[r²SCAN] c-Hf₃N₄, La_Hf, 1 in 12: lattice parameter along the a axis = 6.805 Å, average bond length at the dopant site (8 nearest neighbors) = 2.491 Å, volume change per atom = 4.476 %
[GGA-PBEsol] ErCuSi (P6₃/mmc): lattice parameter along the a axis = 4.090 Å, c-axis lattice parameter = 7.390 Å [measured: a = 4.129, c = 7.299 Å]
[r²SCAN] M'-LuTaO₄, substitutional vanadium impurity at the Ta site, 1 in 4: lattice parameter along the a axis = 5.028 Å, cell length b = 5.386 Å, c-axis lattice parameter = 5.226 Å, average bond length at the dopant site (6 nearest neighbors) = 1.946 Å, volume change per atom = -1.962 %
[r²SCAN] stannite Cu₂CdGeTe₄, Bi_Te, 1 in 16: lattice parameter along the a axis = 6.173 Å, c-axis lattice parameter = 12.08 Å, average bond length at the dopant site (4 nearest neighbors) = 2.717 Å, volume change per atom = 0.376 %
[r²SCAN+D3(BJ)] beta-V2O5 (P21/m), Se substituting for V (4-fold site), 1 in 8: lattice parameter along the a axis = 6.291 Å, cell length b = 3.544 Å, average bond length at the dopant site (4 nearest neighbors) = 1.774 Å, volume change per atom = 1.789 %
[GGA-PBEsol] EuRhAl₄Ge₂ (P4/mmm): lattice parameter along the a axis = 4.178 Å, c-axis lattice parameter = 8.341 Å, D_calc = 5.793 g/cm^3, mean nearest-neighbor separation = 2.573 Å, mean separation ⟨d⟩ between germanium and its 5 closest neighbors = 2.582 Å
[r²SCAN] MnAu₂Al (P6₃/mmc): lattice parameter along the a axis = 4.357 Å, c-axis lattice parameter = 8.448 Å
[r²SCAN] Ta₄IrC₂ (P2₁/m): lattice parameter along the a axis = 3.153 Å, cell length b = 11.36 Å, c-axis lattice parameter = 5.653 Å
[r²SCAN] Ag₂SiS₃ (Cmc2₁), Fe_Si, 1 in 6: lattice parameter along the a axis = 11.48 Å, cell length b = 7.009 Å, c-axis lattice parameter = 6.372 Å, average bond length at the dopant site (4 nearest neighbors) = 2.257 Å, volume change per atom = 0.184 %
[r²SCAN] MgZn₃S₄ (I-42m), Cl_S, 1 in 16: lattice parameter along the a axis = 5.498 Å, c-axis lattice parameter = 10.96 Å, average bond length at the dopant site (4 nearest neighbors) = 2.580 Å, volume change per atom = 2.099 %
[GGA-PBEsol] La₂Co₂GeSi (P4mm): lattice parameter along the a axis = 4.057 Å, c-axis lattice parameter = 7.092 Å
[r²SCAN] CoPtNiSi₃ (R3m): lattice parameter along the a axis = 3.719 Å, c-axis lattice parameter = 20.25 Å, D_calc = 8.155 g/cm^3, mean nearest-neighbor separation = 2.304 Å, shortest interatomic distance d_min = 2.201 Å
[r²SCAN] SrNbNO₂ (Ima2), Ge_N, 1 in 6: lattice parameter along the a axis = 8.021 Å, cell length b = 5.969 Å, c-axis lattice parameter = 5.972 Å, average distance from the dopant site to its nearest neighbor = 2.408 Å, volume change per atom = 6.080 %
[r²SCAN] AlGeP (P3m1), Pb_Ge (next to 1 Al and 3 Ge), 1 in 8: lattice parameter along the a axis = 3.953 Å, c-axis lattice parameter = 9.712 Å, average bond length at the dopant site (4 nearest neighbors) = 2.605 Å, volume change per atom = 2.697 %
[r²SCAN] Ba2InSbO6 (Fm-3m), Ta substituting for Sb, 1 in 4: lattice parameter along the a axis = 8.301 Å, average bond length at the dopant site (6 nearest neighbors) = 1.995 Å, volume change per atom = 0.177 %
[GGA-PBEsol] In₄P₃As, (11-20) film, about 10 Å thick ({110} on the underlying cubic axes): lattice parameter along the a axis = 7.262 Å, cell length b = 13.91 Å, mean nearest-neighbor separation = 2.540 Å, thickness between the outermost atoms = 9.153 Å